First-principles data

Q: What does DFT (PBEsol) give for cubic Hf1 Mo1 Ni1 Ti1 [F-43m]?
A: The electron-phonon resistivity at 300 K is 12.0 μΩ·cm.

Q: What does HISS give for chalcopyrite lithium gallium selenide?
A: The calculated band gap is 3.70 eV.
Measurements on it find a band gap of 3.4 eV (powder, optical band gap).

Task: estimate the PET-OMat-S (machine-learned potential) result for tetragonal Al1 Cu1 Ni2 [P4/mmm].
Answer: lowest q = 0 optical phonon frequency ν_opt (minus sign if imaginary) 174.5 1/cm

Task: estimate the DFT (PBEsol) result for triclinic Au2 In2 Se1 Te3 [P1].
Answer: directionally averaged hole effective mass (harmonic mean) 0.650 m_e, Voigt–Reuss–Hill shear modulus 12.52 GPa, Young's modulus (Voigt–Reuss–Hill average) 32.33 GPa, Γ-point frequency of the computational cell's topmost phonon branch 186.8 1/cm, formation energy referenced to the P1 phases of AuInTe2 and AuInSe2 9.308 meV per atom and ν_VRH 0.291

Task: estimate the hybrid DFT (HSE06) result for ZnCd2S2Te [Cm].
Answer: V/N 26.3 Å3/atom

Q: What does DFT (r2SCAN) give for hexagonal C1 Hf1 Se1 Zr1 [P-6m2] (at the lattice parameters of HfZrCS)?
A: The DOS near EF (about ±0.2 eV) is 0.165 states/eV per atom.

Task: estimate the DFT (r2SCAN) result for monoclinic As1 Ir2 Sb1 Se2 [P2_1].
Answer: direction-averaged optical dielectric constant 15.78 and mean long-wavelength refractive index 3.972

Q: What does TM give for BaCa3Te4 [P4/mmm] (at 2 GPa)?
A: The V/N is 33.2 Å3/atom.

Q: What does LDA (VWN) give for PbSe [I4/mmm]?
A: The calculated band gap is 0.22 eV.
When PbSe (cubic, Fm-3m) is measured, the band gap is 0.28 eV.

Task: estimate the DFT (PBEsol) result for monoclinic F2 Se1 Te1 Y2 [C2/m] (+1% equibiaxial strain in (010), other strain components zero) (remark: doubtful).
Answer: static k value 21.7

Q: What does hybrid DFT (HSE06) give for Sc3TiGa2Co6 [Immm]?
A: The calculated band gap is 0.00 eV.

Task: estimate the r2SCANh result for trigonal zinc selenide [P3m1] (+2% equibiaxial strain in (0001)).
Answer: calculated smallest direct gap 2.294 eV
As measured, ZnSe (F-43m) has a band gap of 2.7 eV (p-type).

Task: estimate the HSEsol result for YPdZn2Al [Imm2] (remark: without LO-TO splitting).
Answer: ω_max(Γ) 279 1/cm

Task: estimate the hybrid DFT (HSE06) result for AlB2-type tantalum diboride.
Answer: DOS near EF (about ±0.4 eV) 0.285 states/eV per atom

Q: What does HSEsol give for orthorhombic As4 B1 Ga1 In2 [Pmm2]?
A: The calculated band gap is 0.64 eV.

Task: estimate the DFT (PBEsol) result for Hf3ZrAu4Al4 [Imm2] (remark: doubtful: it relaxed to a cell whose proportions differ from the given one's by over 8%).
Answer: incompressibility 142 GPa

Q: What does TPSS give for rhombohedral Al1 As2 B1 [R3m]?
A: The V/N is 18.6 Å3/atom.

Task: estimate the DFT (PBEsol) result for tetragonal Cs2 F6 Fr1 Sc1 [I4/m].
Answer: static k value 11.4

Task: estimate the DFT (PBEsol) result for MgPt5 [Cmmm] (remark: without LO-TO splitting).
Answer: ω_max(Γ) 298 1/cm

Q: What does DFT (PBEsol) give for monoclinic Ca6 O2 Se3 [C2/m] (-0.5% equibiaxial strain in (001)) (remark: without LO-TO splitting)?
A: The ω_max(Γ) is 305 1/cm.

Task: estimate the DFT (LDA) result for tetragonal ordered NbW0.5Mo0.5 [P4/mmm].
Answer: DOS near EF (about ±0.2 eV) 0.572 states/eV per atom and avg. Fermi velocity vF 7.686 10⁵ m/s

Task: estimate the PET-OMat-S (machine-learned potential) result for cubic Au1 Ni1 [Pm-3m] (remark: without LO-TO splitting).
Answer: ω_max(Γ) 196 1/cm

Task: estimate the DFT (PBEsol) result for orthorhombic Au2 V1 [Cmcm].
Answer: calculated band gap 0.00 eV

Q: What does DFT (r2SCAN) give for tetragonal Ba1 In1 Mg1 Pt2 [I-4m2]?
A: The electron-phonon resistivity at 300 K is 17.0 μΩ·cm.